[LDA] cubic SrZrO3 [Pm-3m]: volume = 13.8 Å³/atom; vs observed: SrZrO3 (Pnma): volume 13.79 Å³/atom (diffraction)
[PET-OMAD-S (machine-learned potential)] In6P5Sb [Cm]: volume = 26.8 Å³/atom
[PBE] HoNi3Ge7 [R-3c]: volume = 16.2 Å³/atom
[LDA] ordered In0.75Ga0.25P [P-43m]: volume = 23.4 Å³/atom
[rigid-ion Morse (force field)] Si2GeO6 [C222], +2% (010) biaxial strain: volume = 15.1 Å³/atom
[PET-OMAD-S (machine-learned potential)] Cd6SeSTe4 [P3], +1.2% uniaxial strain along [1-100]: volume = 31.6 Å³/atom
[rev-vdW-DF2] Cu2SSe [P3m1]: volume = 18.4 Å³/atom
[LDA] ordered AlTe0.5Se0.5 [P-6m2]: volume = 27.2 Å³/atom
[rev-vdW-DF2] Sn4PtTe10 [P-3m1]: volume = 29.8 Å³/atom
[RPBE] BaSr2O3 [P-3m1]: volume = 19.6 Å³/atom
[PET-MAD-S 1.6 (machine-learned potential)] NaSnIBr2 [P4/mmm]: volume = 41.0 Å³/atom
[PBE] L12 Pt3Zn [Pm-3m]: volume = 15.2 Å³/atom; vs observed: volume 14.75 Å³/atom (diffraction)
[LDA] Ni3Al4 [C2/m], -0.5% uniaxial strain along [010]: volume = 13.5 Å³/atom
[PBEsol] YScAlN3 [Imm2], +3.6% biaxial strain in the (001) plane: volume = 12.1 Å³/atom
[LDA] Sn4C3Ge [P3m1]: volume = 17.7 Å³/atom
[PBE] CsCl-type RbCl, +3% (111) biaxial strain: volume = 33.1 Å³/atom; vs observed: unstrained RbCl (Fm-3m): volume 35.60 Å³/atom (diffraction)
[r2SCAN] Li5F3Cl2 [R-3m], at 1.5 GPa: volume = 11.0 Å³/atom
[r2SCAN+D3(BJ)] H3TeCCl3 [P2_1/c], ε_[010] = -2%, uniaxial: volume = 18.3 Å³/atom; vs observed: unstrained H3TeCCl3 (P21/c): volume 18.84 Å³/atom (diffraction)
[LDA] InTe [F-43m]: volume = 40.8 Å³/atom; vs observed: InTe (Fm-3m): volume 29.22 Å³/atom (diffraction)
[PBEsol] ordered Sc0.125Ga0.5Al0.375N [Pm]: volume = 11.4 Å³/atom
[PBEsol] ScLuAl2O6 [P2_1/c]: volume = 10.9 Å³/atom
[PBE] KLi2AuO2 [I4mm], ε_[110] = +1%, uniaxial: volume = 15.0 Å³/atom
[PET-OMat-S (machine-learned potential)] Mo4GaTe8 [F-43m], -1% (001) biaxial strain: volume = 25.1 Å³/atom
[PET-OMat-S (machine-learned potential)] zinc-blende AlP, ε_[110] = -1.5%, uniaxial: volume = 20.7 Å³/atom
[PBEsol] rock-salt RbH [Fm-3m], -3% biaxial strain in the (001) plane: volume = 24.5 Å³/atom; vs observed: unstrained RbH (Fm-3m): volume 27.50 Å³/atom (diffraction)
[MEAM (force field)] Fe2Co [Fmmm], -1.5% (010) biaxial strain: volume = 11.3 Å³/atom
[MACE-MPA-0 (machine-learned potential)] Hf2Zr2GeO10 [R-3m]: volume = 10.8 Å³/atom
[PET-OMAD-S (machine-learned potential)] YF3 [Pm-3m]: volume = 20.3 Å³/atom; vs observed: YF3 (Pnma): volume 11.95 Å³/atom (diffraction)
[LDA] NbAs [I4_1md], +2% (110) biaxial strain: volume = 17.6 Å³/atom; vs observed: unstrained NbAs (I41md): volume 17.39 Å³/atom (diffraction)
[SevenNet-l3i5 (machine-learned potential)] Co4N [Pm-3m], ε_[111] = +0.8%, uniaxial: volume = 10.4 Å³/atom
[PBEsol] ordered W0.75Mo0.25Si2 [C2/m]: volume = 13.4 Å³/atom
[WC] TaNbC2 [P-6m2], +1.5% biaxial strain in the (0001) plane: volume = 11.6 Å³/atom